Crystal; Space group; Theory; Cell volume per atom [Å³/atom]; measured
cubic LiPdAlSi; F-43m, #216; GGA-PBE; 13.9; -
orthorhombic MoTc3Al2B4; Cmcm, #63; r2SCAN meta-GGA; 10.4; -
tetragonal Sr5Hg2Si; I4/mcm, #140; r2SCAN meta-GGA; 35.4; -
CaO; F-43m; r2SCAN meta-GGA; 17.7; CaO (Fm-3m): volume = 13.91 Å³/atom (diffraction)
tetragonal La2Lu3Pd2Ag2; I4/mmm, #139; r2SCAN meta-GGA; 24.0; -
tetragonal Ba3Sc2O5Te; P4/mmm, #123; HSE06 hybrid DFT; 18.9; -
rhombohedral Li2Au2Sn; R-3m, #166; GGA-PBEsol; 17.1; -
trigonal Au3ScCl6; P-31c, #163; r²SCAN+rVV10; 23.8; -
Bi2AuGeTe5; P2/m; r²SCAN+rVV10; 32.4; -
orthorhombic Rb2MgGeCl6; Pmc21, #26; r²SCAN+rVV10; 26.6; -
Rh2Si; Fm-3m; r2SCAN meta-GGA; 14.4; -
Ba3SnO5; I4cm; r²SCAN+rVV10; 18.3; -
tetragonal KAlSiTe4; P4/nbm, #125; r²SCAN+rVV10; 35.0; -
monoclinic NaZn2Cl5; P21, #4; r²SCAN+rVV10; 25.2; -
trigonal PtGa4Ge3Te6; P-3m1, #164; r²SCAN+rVV10; 27.9; -
orthorhombic sodium trifluoromanganate; Pnma, #62; r²SCAN+U; 12.6; volume = 12.76 Å³/atom (diffraction)